Simulation summary

1. NiZrF6 (space group R-3): PBEsol+U+SOC net magnetization 0.25 μB/atom
2. PdNiB2 (space group Pmn21): PET-OMat-S (machine-learned potential) volume per atom 9.3 Å3/atom
3. SnGeSeTe (space group Pmc21): SCAN+rVV10 enthalpy of formation -0.16 eV atom⁻¹
4. BeHg4S5 (space group I-4): r2SCANh calculated energy band gap 1.16 eV
5. BeHgMg2S4 (space group R3m): hybrid DFT (HSE06) volume per atom 21.3 Å3/atom
6. Ga7P4Sb3 (space group R3m), on the lattice of Ga7P4As3: hybrid DFT (HSE06) calculated energy band gap 0.59 eV
7. MgZnS2 (space group I-42d), +3% uniaxial strain along [110]: HISS calculated lowest direct bandgap 4.376 eV, elastic strain energy 4.185 meV/atom, applied uniaxial stress (σ > 0 for tension) 2.112 GPa
8. TiAlC (space group P4/nmm): DFT (r2SCAN) ρλ product along [001] 8.393 10⁻¹⁶ Ω m²
9. ScNb3Zr2 (space group P-62m): DFT (LDA) (remark: doubtful: it includes the strain energy of another functional's geometry) enthalpy of formation 0.26 eV atom⁻¹
10. NaSr2AgCl6 (space group R3): DFT (LDA) (remark: doubtful: it includes the strain energy of another functional's geometry) enthalpy of formation -2.06 eV atom⁻¹
11. La2Pt4ZnAg3 (space group C222), +2% biaxial strain in the (100) plane: SevenNet-l3i5 (machine-learned potential) volume per atom 21.2 Å3/atom
12. WMo3S8 (space group P-6m2), +3.38% shear strain between [1-100] and [0001]: rVV10 elastic strain energy 0.886 meV/atom, shear stress component 0.429 GPa
13. Ag2CuSbTe4 (space group I-42m): DFT-PBEsol average DOS within approximately ±0.2 eV of the Fermi level 0.447 states/eV per atom
14. SrRuSn3 (space group I4mm): OFR2 average DOS within approximately ±0.2 eV of the Fermi level 0.707 states/eV per atom
15. Sc3RuAg2 (space group P4/mmm): hybrid DFT (HSE06) lowest Γ-point phonon frequency excluding acoustic modes (imaginary reported as negative) 77.28 1/cm
16. As4Te4SeS (space group P2/m): r2SCAN+D3(BJ) mass per unit volume 5.880 g/cm^3, average nearest-neighbor distance 2.769 Å, unit-cell edge length a 6.792 Å, lattice parameter b 3.920 Å, length of lattice vector c 10.03 Å, cell angle beta (conventional cell) 103.0 deg
17. SrV2O6 (space group C2/m), at 6 GPa: rev-vdW-DF2 volume per atom 12.3 Å3/atom [expt.: SrV2O6 (Pnma) at ambient pressure: volume = 12.49 Å³/atom (diffraction)]
18. LuMoO4Cl (space group P-1), +2% biaxial strain in the (001) plane: DFT (r2SCAN) ε(0) 9.6
19. ZnSb2Te (space group R3m): r2SCAN+D3(BJ) unit-cell edge length a 4.238 Å, length of lattice vector c 23.95 Å, mass per unit volume 5.837 g/cm^3, average nearest-neighbor distance 2.697 Å
20. NaInSnF6 (space group P312): DFT-PBEsol θD^el 184.3 K
21. CaCuIn2 (space group Cmcm), at 0.5 GPa: HISS average DOS within approximately ±0.2 eV of the Fermi level 0.244 states/eV per atom
22. Ga2PN (space group P4/mmm), -2.4% biaxial strain in the (001) plane: DFT (r2SCAN) unit-cell edge length a 3.276 Å, length of lattice vector c 4.809 Å, mass per unit volume 5.933 g/cm^3, average nearest-neighbor distance 2.317 Å, shortest P–neighbor distance in the first coordination shell 2.317 Å, maximum distance from P to its first-shell neighbors 2.405 Å
23. ScCu5S (space group P4/mmm), on the lattice of ScPd5S: DFT (r2SCAN) average DOS within approximately ±0.2 eV of the Fermi level 0.493 states/eV per atom
24. Ba2AuAs (space group R-3m): TASK conduction-band effective mass 0.40 m_0
25. SrTe (space group F-43m): DFT (r2SCAN) enthalpy of formation -1.72 eV atom⁻¹
26. Zn2Al3 (space group R-3m): BLYP volume per atom 16.8 Å3/atom
27. MnCuN (space group P4/nmm), at 12 GPa: LAK average DOS within approximately ±0.2 eV of the Fermi level 0.336 states/eV per atom, spin polarisation in the vicinity of the Fermi level 23.28 %, maximum spin magnetic moment on a single atom 3.368 Bohr magnetons
28. Au3Sn6BiSb2 (space group C2/m), -1.5% uniaxial strain along [001]: DFT (r2SCAN) average DOS within approximately ±0.4 eV of the Fermi level 0.430 states/eV per atom
29. Ca2Au (space group Cmce), -1% uniaxial strain along [100]: HISS calculated energy band gap 0.00 eV
30. In3Ga2P3As2 (space group Imm2): r2SCANh calculated energy band gap 1.30 eV
31. SrAuSi (space group Pmma): DFT (r2SCAN) dimensionless electron–phonon coupling λel-ph 0.324, 300 K electron mean free path 10.56 nm
32. Co2Al2Ge (space group P-3m1): DFT-PBEsol elastic tensor component C33 301.7 GPa, elastic tensor component C44 101.6 GPa, ħω_p (directional average) 4.793 eV, intraband plasma frequency ωp (E ∥ ab) 5.222 eV, c-axis Drude plasma frequency 3.793 eV, orientation-averaged ρλ product 10.08 10⁻¹⁶ Ω m²